We ran PBEsol on AuAg9In2 [Cmmm] (-0.8% uniaxial strain along [100]) and found that its electronic density of states near the Fermi level (within about 0.4 eV) is 0.288 states/eV per atom and its uniaxial stress (tension positive) is -1.115 GPa.

We ran PBEsol on HgZnSiSe2S2 [P-4] (-3% biaxial strain in the (110) plane) and found that its lattice parameter c is 10.99 angstrom, its D_calc is 5.629 g cm⁻³, its nearest-neighbor distance averaged over all atoms is 2.280 angstrom, its shortest Se nearest-neighbour distance is 2.280 angstrom, its maximum distance from Se to its first-shell neighbors is 2.617 angstrom and its perpendicular strain ε⊥ along the (110) normal is 1.590 %.

We ran r2SCAN on ferroelectric cesium dihydrogen phosphate (-1.6% equibiaxial strain in (001)) and found that its strain-induced change in total energy is 1.526 meV/atom and its average of the two in-plane principal stresses (tension taken as positive) is -1.085 GPa.

We ran rVV10 on Ga2AlB2N5 [Imm2] and found that its volume is 9.1 Å³ per atom.

We ran PBE on Ti4Ni7Ga2 [Pbam] and found that its magnetization M is 0.00 μ_B/atom.

When Sr3ZrTi2O9 [P4/mmm] is calculated with rigid-ion Morse (force field), the B0 is 173 GPa.

When a sheet of MoTe2 is calculated with PBE0@PBE, the ionization potential (IP) is 5.33 eV.

We ran PBE+U on AgCdMnF6 [C2/c] and found that its volume is 14.8 Å³ per atom.

When ThNi2Ge2 [I4/mmm] is calculated with AM05 (remark: without LO-TO splitting), the ω_max(Γ) is 261 cm-1.

When Ga3P2Sb [I-4m2] is calculated with HSE06@PBE, the calculated band gap Eg is 1.23 eV. When Ga3P2Sb (alloy, F-43m) is measured, the band gap is 1.65 eV (film).

We ran PBEsol on ordered Cd0.4Mg0.6Se0.6Te0.4 [R3m] and found that its electron effective mass is 0.13 m_0.

We ran PBE on Al (aluminum) and found that its B0 is 78 GPa. In the lab, Al (Fm-3m) shows a bulk modulus of 72.2 GPa (300 K).

We ran PBEsol on K2FeCoSe4 [C2] (-1.2% equibiaxial strain in (001)) and found that its magnetization M is 0.13 μ_B/atom.

We ran PBE0@PBE on rocksalt sodium fluoride (-1% strain applied along the [110] axis) and found that its calculated Eg (direct) is 9.044 eV. In experiments on unstrained NaF (Fm-3m), the band gap is 11.5 eV.

When LiBiO2 [R-3m] is calculated with SevenNet-l3i5+D3(BJ) (machine-learned potential) (remark: doubtful: the cell is unstable against strain in DFT), the elastic constant C44 is 25.61 GPa.

When LaIrGe [I41md] is calculated with r2SCAN, the B0 is 115 GPa.

When Mg2Co3Pt3C2 [P-4m2] is calculated with WC, the magnetization M is 0.38 μ_B/atom.

We ran LDA on SrNbO3 [P4/mbm] (uniaxial ε_[001] = +1.6%, ε⊥ = 0) and found that its nearest-neighbor distance averaged over all atoms is 2.138 angstrom, its shortest Nb nearest-neighbour distance is 2.004 angstrom and its maximum distance from Nb to its first-shell neighbors is 2.037 angstrom.

We ran PBE on ordered Ga0.5Al0.5Sb0.25As0.75 [Cm] (+0.75% equibiaxial strain in (010)) and found that its maximum distance from Ga to its first-shell neighbors is 2.656 angstrom and its perpendicular strain ε⊥ along the (010) normal is -0.393 %.

We ran PET-MAD-S 1.6 (machine-learned potential) on Sr2BiTaO6 [Amm2] (4.5 GPa) and found that its volume is 15.3 Å³ per atom.

When SiC (silicon carbide) [P63/mmc] is calculated with WC, the electronic density of states near the Fermi level (within about 0.2 eV) is 0.130 states/eV per atom and the relative total energy (P63mc phase taken as zero) is 732.6 meV/atom.

When LiFePO4 (lithium iron phosphate) [R-3] (+3% equibiaxial strain in (0001)) is calculated with PET-OMat-S (machine-learned potential) (remark: not the ground state), the volume is 12.4 Å³ per atom. As measured, unstrained LiFePO4 (Pnma) has a volume of 10.41 Å³/atom (293 K, diffraction).

We ran r2SCAN on Cs2PtC2 [P-3m1] and found that its unit-cell edge length a is 5.703 angstrom, its lattice parameter c is 5.213 angstrom, its D_calc is 5.485 g cm⁻³, its nearest-neighbor distance averaged over all atoms is 2.236 angstrom, its shortest C nearest-neighbour distance is 1.269 angstrom and its maximum distance from C to its first-shell neighbors is 1.269 angstrom. Experimentally, it has a = 5.63, c = 5.229 Å (diffraction).

When MgO [P42/mnm] (-1% uniaxial strain along [001]) is calculated with PBE, the harmonic average of the effective mass of holes over crystal directions is 2.032 m_0, the strain-induced change in total energy is 0.537 meV/atom and the uniaxial stress (tension positive) is -1.320 GPa.